Computed values

DFT-PBEsol gives YNbO$_{4}$ (yttrium orthoniobate) [Cmmm, orthorhombic] (external pressure of 3 GPa) a lowest optical phonon frequency at Γ (imaginary shown as negative) of -162.5 1/cm.

DFT-PBE gives CsYMoWO$_{8}$ [P3m1, trigonal] a volume per atom of 23 A^3/atom.

DFT-PBE gives ordered Ba$_{0.5}$Sr$_{0.5}$RuO$_{3}$ [Imm2, orthorhombic] an electronic density of states near the Fermi level (within about 0.4 eV) of 0.523 states/eV per atom, a spin polarization P close to the Fermi level of -14.69 % and a largest atomic spin magnetic moment of 1.182 Bohr magnetons.

PBEsol+U gives Ba$_{3}$CdP$_{2}$O [P4/mmm, tetragonal] a volume per atom of 31 A^3/atom.

DFT-PBE predicts that rock-salt rubidium iodide has an ε$_{∞}$ (isotropic average) of 2.708, a static refractive index n(0) averaged over directions of 1.646 and a Δn (n$_{e}$ − n$_{o}$) of 0.000. As measured, RbI (Fm-3m) has an electronic permittivity of 2.59 and a refractive index of 1.6397 (rock-salt, at 656 nm).

DFT-PBEsol gives Sc4Al3N7 [R3m] a volume per atom of 10 A^3/atom.

DFT (LDA) gives ZrWC2 [Pmm2] (-2% uniaxial strain along [001]) an electronic density of states near the Fermi level (within about 0.2 eV) of 0.710 states/eV per atom, a Fermi-surface average of v$_{F}$ of 3.156 10⁵ m/s, an E$_{strained}$ − E$_{unstrained}$ of 5.410 meV atom⁻¹ and a longitudinal stress in uniaxial tension (+) or compression (−) of -8.074 GPa.

DFT (LDA) predicts that BaFeO$_{3}$ [Pm$\bar{3}$m, cubic] (+0.75% [001]/[110] shear strain) has a net magnetic moment μ of 0.7 μB per atom. Experiment gives unstrained BaFeO3 (cubic perovskite, Pm-3m) a saturation moment per atom of 0.7 μB (powder, in a saturating field, magnetisation).